{"compound": "ScFeGeH", "space_group": "P4/nmm", "method": "DFT (r2SCAN)", "total magnetic moment per atom [Bohr magnetons per atom]": 0.67}
{"compound": "Na4(O2)F5", "space_group": "C2/m", "method": "DFT (r2SCAN)", "formation energy per atom [eV/atom]": -2.11}
{"compound": "YSc7", "space_group": "Immm", "method": "DFT (r2SCAN)", "bulk modulus K [GPa]": 52}
{"compound": "C8H8BrNO2", "space_group": "P21", "method": "r2SCAN+rVV10", "average volume per atom [Å3/atom]": 10.1, "expt.": "volume 10.97 Å³/atom (296 K, diffraction)"}
{"compound": "K(H3PO4)(H2PO4)", "space_group": "P21/c", "method": "DFT (r2SCAN)", "main component Vzz of the EFG tensor at K [×10²¹ V/m²]": -1.87, "K quadrupolar asymmetry parameter ηQ": 0.97, "K NQCC (absolute value) [MHz]": 2.72, "highest zero-field quadrupole resonance frequency of the K nuclei [MHz]": 1.56}
{"compound": "Sc6CoCu", "space_group": "I4/mmm", "method": "DFT (r2SCAN)", "Sc–Co nearest-neighbor distance [Å]": 2.76, "Sc–Cu nearest-neighbor distance [Å]": 2.76, "NN Sc–Sc separation [Å]": 3.11}
{"compound": "C10H8BiCl3N2", "space_group": "P-1", "method": "r2SCAN+rVV10", "average Bader charge of N [e]": -1.36, "average Bader charge of H [e]": 0.10, "average Bader charge of Bi [e]": 1.75, "average Bader charge of C [e]": 0.21, "average Bader charge of Cl [e]": -0.65}
{"compound": "CuMgP2O7", "space_group": "C2", "method": "r2SCAN+U", "average Bader charge of Cu [e]": 1.35, "average Bader charge of Mg [e]": 1.78, "average Bader charge of P [e]": 3.90, "average Bader charge of O [e]": -1.56}
{"compound": "CdCrPuO6", "space_group": "P-31c", "method": "r2SCAN+U", "modulus of the Cr atomic spin moment with SO coupling [Bohr magnetons]": 2.27, "modulus of the Pu atomic spin moment with SO coupling [Bohr magnetons]": 1.44, "total spin magnetization with SOC [μB per formula unit]": 3.93}
{"compound": "Mn2CuZn9", "space_group": "P-1", "method": "DFT (r2SCAN)", "average volume per atom [Å3/atom]": 13.8}
{"compound": "AgTe2", "space_group": "P63/mmc", "method": "r2SCAN+rVV10", "Ag 4d electron count per atom (filled states)": 9.8, "barycentre of the filled part of the Ag 4d band referenced to the Fermi energy [eV]": -4.64, "Te 5s electron count per atom (filled states)": 1.9, "barycentre of the filled part of the Te 5s band referenced to the Fermi energy [eV]": -11.51, "Te 5p electron count per atom (filled states)": 4.3, "barycentre of the filled part of the Te 5p band referenced to the Fermi energy [eV]": -3.02}
{"compound": "Zr4AlC2Se", "space_group": "P-6m2", "method": "DFT (r2SCAN)", "Se 4p electron count per atom (filled states)": 4.6, "barycentre of the filled part of the Se 4p band referenced to the Fermi energy [eV]": -4.60}